Computed values

According to rMS-RPBEl, the (110) surface plane of Hf<sub>2</sub>NbCN<sub>2</sub> (I4mm) (d<sub>slab</sub> = 11.2 Å) has a DOS within ~0.2 eV of E<sub>F</sub> of 0.302 states/eV per atom.
According to r2SCAN, the (100) surface plane of W<sub>4</sub>Mn (I4/m) (d<sub>slab</sub> = 6.9 Å) has a work function φ of 4.15 eV.
As measured, CeScSi (P-1) has an ordered moment of 1.51 μB (for Ce, 1.5 K, neutron powder diffraction). At the WC level, CeScSi (I4/mmm) shows a DOS within ~0.2 eV of E<sub>F</sub> of 3.009 states/eV per atom, an electron spin polarization in an energy window around E<sub>F</sub> of 48.51 % and a max. atomic spin moment m<sub>s</sub> of 0.692 μB.
At the SG4 level, the (10-10) surface plane of Mg<sub>3</sub>Y<sub>2</sub>Cu (P6<sub>3</sub>/mmc) (d<sub>slab</sub> = 10.2 Å) shows a DOS within ~0.2 eV of E<sub>F</sub> of 1.011 states/eV per atom.
At the r2SCAN level, La<sub>2</sub>Pd<sub>5</sub>PtGa (Cm) shows a DOS within ~0.4 eV of E<sub>F</sub> of 0.355 states/eV per atom and an energy relative to the composition-weighted average of La<sub>2</sub>Pt<sub>6</sub>Ga and La<sub>2</sub>Pd<sub>6</sub>Ga in their C2/m forms of -8.907 meV per atom.
According to LDA, the (11-20) surface plane of Al<sub>2</sub>BPAs<sub>2</sub> (P3m1) (d<sub>slab</sub> = 7.5 Å) (remark: doubtful: it includes the strain energy of another functional's geometry) has a γ<sub>surf</sub> of 0.58 J/m2.
According to LDA, MgCd<sub>2</sub>Zn<sub>3</sub>Se<sub>6</sub> (Cm) (remark: doubtful: it includes the strain energy of another functional's geometry) has a ΔH<sub>f</sub> of -0.69 eV/atom.
According to HSE06, Fe3Co2Ni (P4mm) has a net magnetic moment μ of 2.18 μB per atom.
At the r2SCAN level, TiCoNi<sub>2</sub>Si<sub>2</sub> (P2<sub>1</sub>/m) shows a lattice parameter a of 5.738 angstrom, a unit-cell parameter b of 3.560 angstrom and a c-axis length of 6.941 angstrom.
At the r2SCAN+D3(BJ) level, the point defect I<sub>Se</sub> (site 2 of 3) in Cd<sub>2</sub>Zn<sub>4</sub>S<sub>3</sub>Se<sub>3</sub> (Pm) (1 out of 6) shows a calculated largest energy gap near the Fermi level of 1.367 eV and a calculated occupied-unoccupied gap of 0.000 eV.
At the LDA level, Ti<sub>2</sub>CoPd (P4/mmm) shows a DOS within ~0.2 eV of E<sub>F</sub> of 1.451 states/eV per atom, a mean Fermi speed of 2.124 10⁵ m/s and a max. atomic spin moment m<sub>s</sub> of 0.000 μB.
At the PBEsol level, the (101) surface plane of AmOCl (americium oxychloride) (P4/nmm) (d<sub>slab</sub> = 13.6 Å) shows a γ<sub>surf</sub> of 0.87 J/m2.
According to PBEsol, the (10-10) surface plane of hexagonal palladium monotelluride (d<sub>slab</sub> = 10.8 Å) has a γ<sub>surf</sub> of 0.57 J/m2.
At the HISS level, CaRh<sub>3</sub>Sn<sub>2</sub> (P6mm) shows a DOS within ~0.4 eV of E<sub>F</sub> of 0.330 states/eV per atom.
According to HSE06, the (010) surface plane of BaIr<sub>2</sub>Sn<sub>2</sub> (Fddd) (d<sub>slab</sub> = 11.5 Å) has a calculated bandgap energy of 0.00 eV.
At the r2SCAN level, ZrNbNiSi<sub>2</sub> (C2/m) shows a ΔH<sub>f</sub> of -0.85 eV/atom.
At the r2SCAN+rVV10 level, the (001) surface plane of Ca<sub>3</sub>InN<sub>3</sub> (Cmcm) (d<sub>slab</sub> = 7.5 Å) shows a calculated minimum direct band gap of 0.625 eV.
At the r2SCAN level, NaZrS2 (R-3m) shows a DOS within ~0.2 eV of E<sub>F</sub> of 0.405 states/eV per atom and a mean Fermi speed of 5.058 10⁵ m/s.
According to HSE06, the point defect P<sub>Al</sub> (q = 0) (site 2 of 3) in Al<sub>3</sub>NP<sub>2</sub> (P-4m2) (48-atom supercell, elemental reference states) (remark: doubtful: it includes the strain energy of another functional's geometry) has a ΔE<sub>f</sub> of 3.14 eV.
According to vdW-DF3-opt1, Se substituting for Te in Sc2GeTe (R3m) (1 in 7) has a DOS within ~0.4 eV of E<sub>F</sub> of 0.370 states/eV per atom.
According to HSE06, MgCd<sub>5</sub>Zn<sub>6</sub>S<sub>9</sub>Se<sub>3</sub> (Cm) (distant pair) has a lattice parameter a of 6.952 angstrom, a unit-cell parameter b of 12.04 angstrom, a c-axis length of 26.71 angstrom and a shortest Mg–Mg distance of 7.569 angstrom.
According to HSE03+SOC, the (010) surface plane of Cs<sub>2</sub>PbZn<sub>2</sub>S<sub>4</sub> (C2/m) (d<sub>slab</sub> = 4.0 Å) has a calculated bandgap energy of 2.71 eV.
According to TASK, a two-dimensional (2D) nanosheet of PH<sub>4</sub>Br (phosphonium bromide) (P4/nmm) (thickness of 2 layers) has an electron affinity (EA) of 2.39 eV.
According to r2SCAN, the (100) surface of CdHg2Zn2Te5 (C2) (5.0 Å film) has a VBM depth below vacuum of 5.26 eV.